1. NaOH (Ama2): HSE06 calculated smallest direct gap 5.69 eV
2. Li2Se (P4/nmm): HSEsol mean atomic volume 16.5 Å^3/atom; vs experiment: Li2Se (Fm-3m): volume = 18.05 Å³/atom (diffraction)